First-principles data

DFT-PBEsol gives a neutral antimony vacancy defect in Ti3Sb (Pm-3n, No. 223) (calculated in a cell of 32 atoms) an average outward breathing displacement of the defect's nearest neighbours of -0.014 Å and a maximum atomic displacement in the host lattice of 0.036 Å.
r2SCAN+D3(BJ) predicts that a neutral interstitial lithium atom in InGaS2 (P-6m2, No. 187) (calculated in a cell of 32 atoms) has a maximum atomic displacement in the host lattice of 0.087 Å.
DFT-PBE gives wurtzite AlAs a formation energy of -0.49 eV/atom. Experiment gives AlAs (F-43m) a formation enthalpy of -27.8 kcal/mol (298 K).
PBE0@PBE gives a neutral aluminum-on-sulfur antisite in Al4Se3S (Cm, No. 8) (calculated in a cell of 32 atoms) (remark: doubtful) a theoretical largest eigenvalue gap in the neighborhood of the Fermi level of 1.109 eV.
DFT-PBE gives Al5PAs4 (R3m, No. 160) a bulk modulus B of 70 GPa.
DFT-PBE gives the HfTiSi2 (010) surface (P2_1/m, No. 11) (slab thickness = 3.7 Å) an E_vac − EF of 3.87 eV.
PBE0@PBE gives a sheet of Ge2SSe (P21/m) (1 layer) an ionization energy of 5.23 eV. When Ge2SSe (alloy, Pnma) is measured, the ionisation energy is 5.6 eV (XPS).
DFT-PBEsol predicts that the orthorhombic WP2 (010) surface (slab thickness = 11.2 Å) (remark: doubtful: it includes the strain energy of another functional's geometry) has an E_surf of 1.70 J/m2.
PET-MAD-S 1.6 (machine-learned potential) gives the Zr2TaC2N (001) surface (I4/mmm, No. 139) (slab thickness = 6.8 Å) an E_surf of 1.88 J/m2.
DFT-PBEsol gives the (100) surface of monoclinic AlNbO4 (C2/m) (5.8 Å film) an electron affinity (EA) of 3.89 eV.
DFT-PBE predicts that the SnGeO4 (001) surface (P-42_1m, No. 113) (slab thickness = 18.3 Å) has an electron affinity (EA) of 5.65 eV.
rev-vdW-DF2 gives the Ga3AlN3P (010) surface (Cm, No. 8) (slab thickness = 5.0 Å) an ionization energy of 5.55 eV.